Formula	Symmetry	Method	Average volume per atom [Å^3/atom]	experimental value
CaSb2S4	R-3m	DFT (r2SCAN)	25	-
beta-Li2SO4	P21/c	r2SCAN+rVV10	11	volume 11.70 Å³/atom (diffraction)